HSE06@PBE predicts that the (001) surface of rutile HfO2 [P42/mnm] (9.6 Å film) has a calculated minimum direct energy gap of 5.600 eV. In the lab, bulk HfO2 (monoclinic, P21/c) shows a smallest direct gap of 5.61 eV (powder, 300 K, diffuse reflectance).
HSE gives the (010) surface of brookite TiO2 [Pbca] (9.2 Å film) a calculated minimum direct energy gap of 4.127 eV. As measured, bulk TiO2 (brookite, Pbca) has a band gap of 3.0 eV.
r²SCAN+D3(BJ) predicts that scandium chloride (ScCl3) [R-3] has a calculated minimum direct energy gap of 4.303 eV.
HSE06@PBE gives the (110) surface plane of ordered Ge0.5Si0.5O2 [C2221] (film 15.2 angstroms in thickness) a calculated minimum direct energy gap of 5.866 eV.
GGA-PBE gives the (001) surface of zabuyelite (Li2CO3) [C2/c] (11.2 Å film) a calculated minimum direct energy gap of 5.153 eV. Experiment gives bulk Li2CO3 (C2/c) an optical gap of 7.5 eV (roughly, between 7.1 and 7.6 eV by the onset's assumed shape, at 295 K, by reflection electron energy loss spectroscopy).
PBE0@PBE predicts that KNaTe [Pnma] has a calculated minimum direct energy gap of 3.350 eV.
PBE+D3(BJ) predicts that the (11-20) surface plane of NaSbSeTe [R3m] (film 6.3 angstroms in thickness) has a calculated minimum direct energy gap of 0.628 eV.
r²SCAN0 predicts that the (010) surface of Na2LiRh3O6 [C2/m] (9.4 Å film) has a calculated minimum direct energy gap of 2.288 eV.
DFT-LDA gives a freestanding sheet of antimony telluride (Sb2Te3) [Pnma] (1 monolayer) a calculated minimum direct energy gap of 0.827 eV.
DFT-LDA gives the (100) surface of Al2SeS [Pmn21] (9.4 Å film) a calculated minimum direct energy gap of 1.240 eV.
HSE06@PBE gives the (100) surface plane of IrSbTe [Pca21] (film 9.6 angstroms in thickness) (remark: doubtful: the step to a band edge, which was taken from another method's bands, may not hold here) a calculated minimum direct energy gap of 0.726 eV.
HSE06+D3(BJ) predicts that Al3PAsSb [P3m1] has a calculated minimum direct energy gap of 1.377 eV.
PBE0@PBE predicts that the (010) surface plane of lanthanum tantalate (LaTaO4) [P2/c] (film 17.0 angstroms in thickness) has a calculated minimum direct energy gap of 6.782 eV.
PBE+D4 gives the (111) surface of antifluorite Rb2S [Fm-3m] (9.0 Å film) a calculated minimum direct energy gap of 2.000 eV.
PBE0@PBE predicts that the (110) surface plane of chalcopyrite silver gallium sulfide [I-42d] (film 4.1 angstroms in thickness) has a calculated minimum direct energy gap of 4.479 eV. Experimentally, bulk AgGaS2 (I-42d) has a band gap of 2.7 eV (300 K, thermal gap).
HSE06@PBE gives the (11-20) surface plane of ordered Ge0.25Si0.75 [R3m] (H-terminated 15.5 Å slab) a calculated minimum direct energy gap of 1.437 eV.
r²SCAN gives the (100) surface of CsCNS [Pnma] (15.9 Å film) a calculated minimum direct energy gap of 4.846 eV.
PBE0@PBE gives the (11-20) surface plane of magnesium phosphide (Mg3P2) [P-3m1] (film 6.2 angstroms in thickness) a calculated minimum direct energy gap of 1.988 eV. In the lab, bulk Mg3P2 (Ia-3) shows a band gap of 1.6 eV (approximate value).
GGA-PBEsol gives rock-salt sodium fluoride [Fm-3m] a calculated minimum direct energy gap of 6.048 eV. Experimentally, it has a band gap of 11.5 eV.
GGA-PBE predicts that the (11-20) surface plane of SnSi2 [P3m1] (H-terminated 8.2 Å slab) has a calculated minimum direct energy gap of 1.238 eV.
HSE06@PBE gives a freestanding sheet of bismuth telluride (Bi2Te3) [R-3m] (thickness of 2 layers) a calculated minimum direct energy gap of 0.873 eV. In the lab, bulk Bi2Te3 (R-3m) shows a smallest direct gap of 0.18 eV.
GGA-PBE gives the (010) surface plane of silica (SiO2) [Cc] (film 4.4 angstroms in thickness) a calculated minimum direct energy gap of 5.329 eV. As measured, bulk SiO2 (P42/mnm) has an optical gap of 8.75 eV (single crystal, 290 K, optical absorption threshold).
PW91 predicts that a (11-20)-oriented slab of magnesium selenide (MgSe) (thickness of about 8 Å, with substitution of the outermost Se by S) has a calculated minimum direct energy gap of 3.037 eV.
GGA-PBE gives the (11-20) surface plane of ordered InP0.5Sb0.5 [R3m] (film 8.9 angstroms in thickness) a calculated minimum direct energy gap of 0.844 eV.
DFT-LDA gives a freestanding sheet of ZrSSe [P3m1] (thickness of 5 layers) a calculated minimum direct energy gap of 1.056 eV.
RPBE predicts that CsKS [F-43m] has a calculated minimum direct energy gap of 2.454 eV.
HSE06@PBE predicts that the (010) surface plane of Ge2SiN4 [P21/m] (film 4.5 angstroms in thickness) has a calculated minimum direct energy gap of 1.833 eV.
HSE06@PBE gives the (010) surface plane of monoclinic gallium(III) sulfide (film 6.4 angstroms in thickness) a calculated minimum direct energy gap of 3.152 eV. When bulk Ga2S3 (Cc) is measured, the band gap is 3.2 eV.
r²SCAN+rVV10 predicts that the (110) surface plane of potassium triselenide (K2Se3) [Cmc21] (film 17.9 angstroms in thickness) has a calculated minimum direct energy gap of 1.080 eV.
GGA-PBEsol gives the (11-20) surface of ScInO3 [R3c] (5.4 Å film) a calculated minimum direct energy gap of 2.041 eV.
GGA-PBEsol gives Cd5S2Se2Te [Imm2] a calculated minimum direct energy gap of 0.256 eV.
PBE0@PBE gives the (11-20) surface plane of Mg2Zn2S3Se [P3m1] (film 7.9 angstroms in thickness) a calculated minimum direct energy gap of 4.465 eV.